Q: What does DFT (PBEsol) give for KI (space group Fm-3m)?
A: The a-axis length is 7.014 angstrom, the volumetric mass density is 3.195 g cm⁻³, the average distance from each atom to its closest neighbor is 3.507 angstrom and the average distance between I and its 6 nearest neighbours is 3.507 angstrom.
Measurements on it find a = 7.066 Å and a density of 3.13 g/cm³ (theoretical density).

Q: What does SCAN give for L12 Ir3Zr (space group Pm-3m, #221)?
A: The formation energy from the elements is -0.86 eV per atom.

Q: What does DFT (PBEsol) give for hcp Sc?
A: The Debye temperature from elastic constants is 379.2 K.
Experiment gives it a Debye temperature of 345.3 K.

Q: What does DFT (PBEsol) give for TiLuN2 (space group P4/mmm, #123)?
A: The V/N is 11.1 Å³/atom.

Task: estimate the DFT-LDA result for Pb3La (space group Pm-3m, #221).
Answer: V/N 28.1 Å³/atom
When it is measured, the volume is 29.52 Å³/atom (diffraction).

Task: estimate the DFT (PBEsol) result for Cd3SrO4 (space group Pm-3m, #221).
Answer: transverse sound velocity v_t of the polycrystalline aggregate 2.783 km s⁻¹ and Debye temperature from elastic constants 384.6 K

Q: What does PET-MAD-S 1.6 (machine-learned potential) give for anti-CdI2-type Ag2F?
A: The formation energy from the elements is -0.85 eV per atom.
Experiment gives it a formation enthalpy of -50.3 kcal/mol.

Task: estimate the r2SCAN meta-GGA result for L12 Ir3Hf (-1.2% equibiaxial strain in (001)).
Answer: computed bandgap 0.00 eV

Q: What does PET-OMat-S (machine-learned potential) give for GaCuNi (space group P3m1, #156)?
A: The formation energy from the elements is -0.04 eV per atom.

Task: estimate the DFT (PBEsol) result for Li (space group Fm-3m, #225).
Answer: a-axis length 4.320 angstrom, volumetric mass density 0.572 g cm⁻³ and average distance from each atom to its closest neighbor 3.055 angstrom
Measurements on it find a = 4.41 Å (polycrystal, 77 K, X-ray diffraction) and a density of 0.5445 g/cm³ (ccp, 78 K).

Task: estimate the SCAN result for cubic perovskite CdCsF3 (remark: doubtful).
Answer: harmonic mean of the directional hole effective masses 0.948 m₀

Task: estimate the DFT (PBEsol) result for AlNaGe (space group P4/nmm, #129).
Answer: volumetric mass density 3.221 g cm⁻³, average distance from each atom to its closest neighbor 2.777 angstrom, a-axis length 4.145 angstrom, cell length c 7.357 angstrom and mean bond length between the Ge site and its 4 nearest neighbours 2.608 angstrom
In the lab, it shows a = 4.163, c = 7.415 Å (anti-PbFCl type, single crystal, single-crystal XRD).

Q: What does DFT (PBEsol) give for LiK (space group Pm-3m, #221)?
A: The volumetric mass density is 0.860 g cm⁻³, the average distance from each atom to its closest neighbor is 3.865 angstrom, the average distance between K and its 8 nearest neighbours is 3.865 angstrom and the average distance between Li and its 8 nearest neighbours is 3.865 angstrom.

Q: What does DFT (PBEsol) give for NbTaVC3 (space group I4mm, #107) (lattice parameters set to TiTaNbC3 values)?
A: The computed bandgap is 0.00 eV.

Task: estimate the PW91 result for hexagonal diamond Si (space group P63/mmc) (+3% biaxial strain in the (0001) plane).
Answer: computed bandgap 0.43 eV
Measurements on unstrained Si (4-layer polytype, P63/mmc) find a band gap of 1.2 eV (optical transmission).

Q: What does PET-OMAD-S (machine-learned potential) give for CaPbTe2 (space group P4/mmm)?
A: The transverse sound velocity v_t of the polycrystalline aggregate is 1.841 km s⁻¹ and the Debye temperature from elastic constants is 191.2 K.

Q: What does DFT (PBEsol) give for LiF (space group Fm-3m) (+1% uniaxial strain along [001]) (remark: without LO-TO splitting)?
A: The ω_max(Γ) is 311 cm⁻¹.
When unstrained LiF (Fm-3m) is measured, the highest zone-centre phonon is 305.2 cm⁻¹.

Q: What does PET-OMAD-S (machine-learned potential) give for epsilon-TiH2 (space group I4/mmm) (remark: without LO-TO splitting)?
A: The ω_max(Γ) is 1338 cm⁻¹.

Task: estimate the r2SCAN0 result for BeZnS2 (space group P-4m2) (-0.5% uniaxial strain along [100]).
Answer: computed minimum direct band gap 5.122 eV

Q: What does PET-OMAD-S (machine-learned potential) give for rock-salt ZrC (space group Fm-3m, #225) (at 3 gigapascals) (remark: doubtful: the result may have an error that comes from the set-up or the analysis; without LO-TO splitting)?
A: The ω_max(Γ) is 410 cm⁻¹.
As measured, ZrC (Fm-3m) at ambient pressure has a zone-centre TO phonon of 13 THz (zone-centre optical mode, TO and LO not distinguished).

Q: What does r2SCAN meta-GGA give for TiZr2N3 (space group P-3m1)?
A: The formation energy from the elements is -1.90 eV per atom.

Task: estimate the DFT (PBEsol) result for zinc-blende GaP (space group F-43m, #216).
Answer: a-axis length 5.436 angstrom, volumetric mass density 4.165 g cm⁻³, average distance from each atom to its closest neighbor 2.354 angstrom and average distance between Ga and its 4 nearest neighbours 2.354 angstrom
As measured, GaP (F-43m) has a = 5.45 Å (zincblende, 300 K) and a density of 4130 kg/m³ (cubic -43m).

Q: What does r2SCAN meta-GGA give for HfNbC2 (space group P4/mmm) (remark: doubtful: it includes the strain energy of another functional's geometry)?
A: The energy of mixing ΔE_mix (reference states: HfC and NbC, both in space group Fm-3m) is -10.74 meV per atom.

Q: What does r2SCAN meta-GGA give for L12 PtPd3 (space group Pm-3m, #221) (remark: doubtful)?
A: The N(E) within ~0.4 eV of E_F is 1.461 states/eV per atom.